compound	symmetry	system	expt.	method	remark	result
C$_2$TaTi	R$\bar{3}$m, No. 166	-	-	r2SCAN	-	D(E) averaged from about 0.4 eV below to about 0.4 eV above E$_F$ 0.282 states/eV per atom
MgS	P63mc	neutral S vacancy (site 2 of 2), 32-atom cell	-	PBEsol	-	average outward displacement of the defect's nearest neighbors -0.179 Å; maximum host-atom displacement 0.272 Å
GeN$_4$Si$_2$	Imma, No. 74	Bi$_\text{Ge}$ defect, 1-in-4 replacement	-	optB88-vdW	-	calculated largest energy gap near the Fermi level 0.505 eV; calculated energy gap between occupied and unoccupied states 0.000 eV
ordered Ta$_{0.5}$Nb$_{0.5}$C	C2/m, No. 12	(010) face, slab thickness = 4.7 Å	-	r2SCAN	doubtful: it includes the strain energy of another functional's geometry	surface energy per unit area 3.51 J/m²
Cu3Au-type MnPt$_3$	-	(111) face, slab thickness = 4.5 Å	-	PBEsol	-	average nearest-neighbor distance 2.694 Å; film thickness measured between the outermost atomic centers 2.267 Å; shortest interatomic distance 2.685 Å
ordered Mg$_{0.5}$Zn$_{0.5}$Se	R$\bar{3}$m, No. 166	(10$\bar{1}$0) face, slab thickness = 6.6 Å	-	revPBE+D3(BJ)	-	ionization potential (IP) 4.72 eV
Ba$_2$C$_2$ClIN$_2$S$_2$	Pm, No. 6	-	-	revPBE	doubtful	directional harmonic mean hole mass ⟨1/m$_h$*⟩⁻¹ 1.271 m₀
ordered Hf$_{0.5}$Zr$_{0.5}$Se$_2$	I$\bar{4}$m2, No. 119	(100) face, slab thickness = 7.9 Å	-	HSE06	doubtful: the cell's symmetry or starting geometry may have kept it from a lower structure	ionization potential (IP) 5.88 eV
CNNbTa	R3m, No. 160	Zr$_\text{Nb}$ defect, 1-in-7 replacement	-	PBEsol	-	substitution energy -1.18 eV
VWN2	Imm2	Ni substituting for V, 1 in 8	-	SevenNet-0 (machine-learned potential)	-	substitution energy 2.33 eV
diamond cubic Si	Fd-3m	(111) surface, 12.6 Å film, hydrogen-capped	-	r2SCAN	-	CBM depth below vacuum 3.74 eV
AgCo$_2$Cu$_2$	C2/m, No. 12	-	-	MACE-MPA-0 (machine-learned potential)	-	ΔE$_f$ 0.27 eV per atom
β-MoSi$_2$	P6$_2$22, No. 180	(0001) face, slab thickness = 6.6 Å	MoSi2 (I4/mmm): work function 4.73 eV	SCAN	-	work function φ 4.18 eV
CdO$_3$Ti	R32, No. 155	-	CdO3Ti (Pnma): band gap 2.8 eV (powder, diffuse reflectance)	HSE06	-	calculated E$_g$ 3.42 eV
H$_2$KO$_3$PS	Cm, No. 8	neutral V$_\text{H}$ defect, 32 atoms per supercell, pure elements as reference	-	MACE-MPA-0+D3(BJ) (machine-learned potential)	-	ΔE$_f$ 1.57 eV
Li	Im$\bar{3}$m, No. 229	(110) face, slab thickness = 4.9 Å	Li (bcc, Im-3m): work function 2.9 eV (polycrystal, field emission)	PBE	-	work function φ 3.38 eV
CaF$_2$	I4/mmm, No. 139	neutral Cu$_\text{i}$ defect, 24-atom simulation cell, +1% equibiaxial strain parallel to (001)	-	WC	-	net spin magnetisation per cell 1 Bohr magnetons; highest spin moment of any atom 0.273 Bohr magnetons
tetragonal LaOCl	P4/nmm	(101) surface, 14.2 Å film	-	PET-OMat-S (machine-learned potential)	-	surface energy per unit area 0.73 J/m²
MoS$_2$Se$_2$W	P3m1, No. 156	neutral Mo$_\text{Se}$ defect (next to 3 Mo), 24-atom simulation cell, -1.5% equibiaxial strain parallel to (0001)	MoS2Se2W (alloy, P63/mmc): optical gap 1.74 eV (nanostructure, UV-Vis absorbance)	HSEsol	-	calculated largest energy gap near the Fermi level 0.592 eV; calculated energy gap between occupied and unoccupied states 0.592 eV; net spin magnetisation per cell 2 Bohr magnetons; highest spin moment of any atom 1.916 Bohr magnetons
quartz (O$_2$Si)	P3$_1$21, No. 152	(0001) face, slab thickness = 7.3 Å	O2Si (amorphous): ionisation energy 9.4 eV	PBE	-	ionization potential (IP) 8.49 eV
SeZn	-	(10$\bar{1}$0)-cut slab, approximately 10 Å thick	-	PBE0@PBE	-	CBM depth below vacuum 3.44 eV
FePdSi$_4$	R$\bar{3}$m, No. 166	neutral V$_\text{Si}$ defect (7-fold site), 24 atoms per supercell, pure elements as reference	-	MACE-MPA-0 (machine-learned potential)	doubtful: it relaxed to a cell whose proportions differ from the given one's by over 8%	ΔE$_f$ 0.52 eV
chalcopyrite MgSnAs2	I-42d	(110) surface, 6.5 Å film	-	PBE	-	surface energy per unit area 0.56 J/m²
AlInO$_3$	R3c, No. 161	(11$\bar{2}$0) face, slab thickness = 7.7 Å	-	r2SCAN	-	average nearest-neighbor distance 1.900 Å; film thickness measured between the outermost atomic centers 6.982 Å; shortest interatomic distance 1.795 Å
YScInN3	P3m1	(11-20) surface, 5.0 Å film	-	PET-OMAD-S (machine-learned potential)	-	surface energy per unit area 2.28 J/m²
Al$_6$As$_8$GaSi	Pmm2, No. 25	long dopant–dopant distance	-	PET-OMAD-S+D3(BJ) (machine-learned potential)	-	E(pair) − E(isolated defects) 0.484 eV
BaSSe	Cc, No. 9	(010) face, slab thickness = 7.4 Å	-	PBE	-	CBM depth below vacuum 2.69 eV
AlCHfTa	P$\bar{3}$m1, No. 164	N$_\text{C}$ defect (next to 6 Ta), 1-in-8 replacement	-	r2SCAN	-	a-axis length 3.162 Å; c-axis length 14.10 Å; average distance from the impurity site to the 6 nearest atoms 2.200 Å; change in cell volume per atom -0.381 %
Cd3Zn2Se4Te	Cm	(010) surface, 6.5 Å film	-	PBE	-	calculated E$_g$ 1.55 eV
Ga$_3$PSb$_2$	Imm2, No. 44	-	-	r2SCAN	-	volume 25.7 A^3/atom
BaBiCd$_2$Sb	P3m1, No. 156	-	-	PBE	-	calculated E$_g$ 0.00 eV
BiSbTe$_3$	R3m, No. 160	atomically thin sheet, 1L	-	LDA	-	m$_e$* 0.09 m₀